Simulation summary

1. beta-InSe, 2D sheet, 2 layers: HSE06@PBE computed smallest direct gap 1.717 eV [experiment: bulk InSe (P63/mmc): band gap = 1.34 eV (single crystal, 17 K, optical absorption edge)]
2. Al₄PAs₃ (Pm): r2SCAN meta-GGA hole mass (harmonic mean over directions) 0.350 m_e, shear modulus (Hill average) 45.39 GPa, Young's modulus (Hill average) 114.4 GPa, highest zone-centre vibration of the computed cell 411.3 cm⁻¹, Poisson's ratio (Hill average) 0.260, Vickers hardness (empirical estimate) 6.854 GPa